DFT results

r2SCAN predicts that AlHf2O3 (P21/m) has a volume per atom of 13.2 Å³ per atom.
r2SCAN+rVV10 predicts that ScZr2NbFe8 (P3m1) has a volume per atom of 14.4 Å³ per atom.
r2SCAN gives Mn<sub>2</sub>Co<sub>3</sub>Al (Cmmm, orthorhombic) a density of 7.32 g/cc, an energy relative to competing phases of 70 meV/atom, an E<sub>coh</sub> of 4.27 eV/atom and an electronic DOS g(E<sub>F</sub>) of 0.49 per eV per atom.
r2SCAN+U predicts that Ga<sub>3</sub>VO<sub>6</sub> (Pna2<sub>1</sub>, orthorhombic) has a max. atomic moment of 1.46 μB, a magnetization of 0.00 T and an energy change from FM to the most stable non-FM ordering of -61 meV per magnetic atom.
r2SCAN+rVV10 predicts that MnC₆O₂N₁₀H₈ (Aea2) has a shear modulus G of 14 GPa and a Young's modulus (Y) of 37 GPa.
r2SCAN+rVV10 gives PdTiS<sub>2</sub> (C2/m, monoclinic) a density of 5.48 g/cc, an energy relative to competing phases of 40 meV/atom, an E<sub>coh</sub> of 5.01 eV/atom and an electronic DOS g(E<sub>F</sub>) of 0.37 per eV per atom.
r2SCAN+rVV10 predicts that CuAu5Se3 (P21/m) has a calculated energy band gap of 0.00 eV.
r2SCAN+D4 predicts that mercury selenide (P-3m1, trigonal) has an incompressibility of 31 GPa. Experimentally, HgSe (F-43m) has a bulk modulus of 50 GPa.
r2SCAN gives CuScO<sub>3</sub> (R3c, rhombohedral) a calculated E<sub>g</sub> (direct) of 1.10 eV.
r2SCAN gives ScAl2N3 (P63/mmc) an E<sub>f</sub> of -1.54 eV/atom.
r2SCAN+rVV10 gives Cu<sub>2</sub>Hg<sub>2</sub>SnO<sub>5</sub> (P-1, triclinic) a calculated energy band gap of 0.00 eV.
HSE06 predicts that La<sub>2</sub>Tc<sub>3</sub>O<sub>9</sub> (Imma, orthorhombic) has a volume per atom of 13.0 Å³ per atom.
r2SCAN gives Y3Ni6N (Cm) a volume per atom of 14.8 Å³ per atom.
r2SCAN predicts that ZrCo<sub>2</sub>Ag (P3, trigonal) (remark: the magnetic order is undecided) has a max. atomic moment of 1.67 μB, a magnetization of 0.19 T, a magnitude of the spin polarisation of the Fermi-level density of states of 9 % and an energy change from FM to the most stable non-FM ordering of -6 meV per magnetic atom.
r2SCAN predicts that Hf<sub>5</sub>C<sub>2</sub> (P-3m1, trigonal) has a magnetic moment per atom of 0.00 μB per atom.
PBEsol+DMFT at 600 K with a fixed double counting, paramagnetic gives Th2CoC2 (I4/mmm) (double counting: fixed, bands: pbesol, kelvin: 600) a gap in the paramagnetic DMFT spectral function of 0.0 eV, a m*/m<sub>band</sub> (DMFT) of 1.85, an electronic specific heat coefficient γ per formula unit from dynamical mean-field theory of 30.2 mJ/(mol K²), a DMFT long-time local moment along one axis in the paramagnetic state, maximum over sites of 0.76 μB and a maximum DMFT instantaneous local moment √⟨m_z²⟩ of 1.60 μB.
r2SCAN+rVV10 gives LaTiAs<sub>2</sub> (Cmcm, orthorhombic) a magnetic moment per atom of 0.00 μB per atom.
r2SCAN gives VNiB (F-43m, cubic) a calculated energy band gap of 0.00 eV.
HSE06+D3 predicts that Bi<sub>2</sub>ZnFeTe<sub>5</sub> (P-3m1, trigonal) has a calculated energy band gap of 0.87 eV.
PBEsol+DMFT at 600 K with a fixed double counting, paramagnetic predicts that CoPd<sub>5</sub>Bi<sub>4</sub>Se<sub>4</sub> (C2, monoclinic) (double counting: fixed, bands: pbesol, kelvin: 600) has a gap in the paramagnetic DMFT spectral function of 0.0 eV, a m*/m<sub>band</sub> (DMFT) of 1.28, an electronic specific heat coefficient γ per formula unit from dynamical mean-field theory of 13.5 mJ/(mol K²), a DMFT long-time local moment along one axis in the paramagnetic state, maximum over sites of 0.39 μB and a maximum DMFT instantaneous local moment √⟨m_z²⟩ of 1.43 μB.
PBEsol predicts that LuFeC<sub>2</sub> (Amm2, orthorhombic) has a magnetic moment per atom of 0.23 μB per atom.
r2SCAN gives Fe<sub>3</sub>Ni<sub>2</sub>N (C2/m, monoclinic) an E<sub>f</sub> of -0.01 eV/atom.
r2SCAN predicts that Zr<sub>2</sub>Mn<sub>5</sub>Sn<sub>3</sub> (P4mm, tetragonal) has a volume per atom of 19.7 Å³ per atom.
r2SCAN predicts that YCu<sub>2</sub> (Imma, orthorhombic) has a density of 6.77 g/cc, an energy relative to competing phases of -17 meV/atom, an E<sub>coh</sub> of 4.22 eV/atom and an electronic DOS g(E<sub>F</sub>) of 0.60 per eV per atom.